First-principles data

| compound | space group | system | theory | remark | result | experiment |
|---|---|---|---|---|---|---|
| (100) CoSi₄ surface | I4/mmm | spin-unpolarized | GGA-PBEsol | - | WF 4.74 eV | - |
| RuGa₂ | Fddd | - | HSE | - | theoretical minimum vertical gap between the valence and conduction bands 1.50 eV; theoretical fundamental gap including spin–orbit effects 0.58 eV | optical gap 0.85 eV (298 K) |
| Y₇ZnZr₈N₁₆ | P1̄ | - | r²SCAN | - | incompressibility 213 GPa | - |
| SnTe | Pnma | - | r²SCAN+rVV10 | - | magnetization M 0.00 μB per atom | - |
| Sm₅Tl₂ | C2/c | - | r²SCAN | - | Wulff shape elongation 1.03; flatness of the Wulff construction 1.034; area fraction of the dominant facet family in the Wulff shape 24 %; weighted surface energy of the Wulff shape 0.94 J m⁻²; equilibrium crystal shape (ECS) sphericity Ψ 0.95 | - |
| Be₃₅CoSe₃₆ | P1 | - | r²SCAN | - | magnetization M 0.00 μB per atom | - |
| SrNi₂V₂O₈ | I4₁cd | - | harmonic phonons (r²SCAN+U, with PBEsol+U's Born charges) | - | lowest ω_opt(Γ) (r2SCAN+U, < 0 if imaginary) 53 cm-1; highest zone-centre mode frequency from r²SCAN+U, neglecting LO–TO splitting 934 cm-1; lowest phonon frequency at cell-doubling wave vectors (r2SCAN+U, negative if imaginary) 49 cm-1; frequency of the most unstable phonon mode from r²SCAN+U (negative, or 0 if all modes are stable) 0 cm-1; highest r2SCAN+U phonon frequency 934 cm-1; average phonon frequency (r2SCAN+U) 378 cm-1 | - |
| SrAu5Zn | I-4m2 | - | r²SCAN | - | formation energy from the elements -0.45 eV/atom | - |
| Y₂Mo₄O₁₅ | P2₁/c | - | HSE | - | magnetization M 0.00 μB per atom | - |
| Zr₂NiAl₈ | P4/mmm | - | r²SCAN | - | crystal density 4.20 g/cm3; energy relative to the most stable decomposition products 19 meV atom⁻¹; cohesive energy 4.58 eV/atom; electronic DOS g(E_F) 0.38 per eV per atom | - |
| Mg₃Nb₂O₈ | I4₁/a | - | HSE | - | magnetization M 0.00 μB per atom | - |
| NaCl-type ThGe | - | - | r²SCAN | - | average volume per atom 28.3 A^3/atom | volume 27.72 Å³/atom (diffraction) |
| MoGe₂ | P6₂22 | - | r²SCAN | - | elastic shear modulus 117 GPa; Young modulus 288 GPa | - |
| BaSr2SiO5 | I4/mcm | (101) surface | r²SCAN | - | surface formation energy 1.03 J m⁻² | - |
| Ba3ScBi3 | Cmce | Pb on Bi's site | r²SCAN+rVV10, against HSE06's band edges | - | ionisation energy of the defect's deepest level with respect to the closer band edge 0.39 eV; acceptor transition level relative to the valence band maximum 0.39 eV; classical capture barrier 0.68 eV; peak position of the acceptor luminescence band 0.68 eV | - |
| CaNbB₄ | P6/mmm | - | GGA-PBEsol | - | average volume per atom 10.2 A^3/atom | - |
| Sr₄Cu₂O₇ | C2/m | - | HSE | - | theoretical bandgap 0.00 eV | - |
| (112̄1) SrPt₃Cu₂ surface | P6/mmm | - | r²SCAN | - | surface formation energy 1.53 J m⁻² | - |
| (0001) TiRhZn surface | P3̄m1 | - | the study of adsorption in BEEF-vdW (on RPBE's structures) | - | BEEF-vdW ensemble spread of the C* binding energy 0.21 eV; BEEF-vdW uncertainty in the adsorption energy of CH₃ 0.35 eV; σ_BEEF-vdW(ΔE_ads(C) − ΔE_ads(CH₃)) 0.43 eV | - |
| Sr₃AlSbO₇ | I4mm | - | r²SCAN | - | average volume per atom 13.1 A^3/atom | - |
| SiO2 | Ibam | - | r²SCAN | - | formation energy from the elements -3.02 eV/atom | SiO2 (low quartz (α-quartz), P3121): formation enthalpy -910.9 kJ/mol (298 K) |
| (0001) α-K₂CO₃ surface | - | - | r²SCAN | may be polar | surface formation energy 0.64 J m⁻² | - |
| ErB2C2 | P4/mbm | - | r²SCAN | - | crystal density 7.14 g/cm3; energy relative to the most stable decomposition products -25 meV atom⁻¹; electronic DOS g(E_F) 0.17 per eV per atom | - |
| Sc₂Ni₂In | P4/mbm | compare: mixture | PBEsol against the same mixture relaxed again | - | E(compound) − E(competing-phase mixture) in PBEsol 12 meV atom⁻¹ | - |